DFT results

crystal	symmetry	case	method	calculated band gap [eV]	measured
K2CdGeSe4	-	(100) film, about 8 Å thick (on the ordered crystal's own axes)	HISS+SOC	2.79	-
LaIn	-	(110) film, about 14 Å thick, with Cd for the outermost In	DFT-HSE06	0.00	-
α-cristobalite SiO2	P41212	(101) surface, 8.2 Å film	GW (G0W0@r2SCAN)	9.31	bulk SiO2 (phase not stated): band gap 8.8 eV
Au3Ga2Al	Pmmn	(001) surface, 15.7 Å film	DFT-HSE06	0.00	-
cubic Mg2Ge	-	-	MGGAC	0.89	band gap 0.54 eV (antifluorite, 298 K, indirect)
MgCdHgS3	-	(010) film, about 8 Å thick ({100} on the underlying tetragonal axes), with Te for the outermost S	DFT-HSE06	1.58	-
Hf2CrSi2	P4/mbm, No. 127	-	DFT-PBEsol	0.00	-
vacancy-ordered double perovskite Cs2ZrCl6(110) surface	-	14.6 Å film	HSEsol	4.97	Cs2ZrCl6 (Fm-3m): optical gap 4.77 eV (nanostructure, UV-visible absorption onset)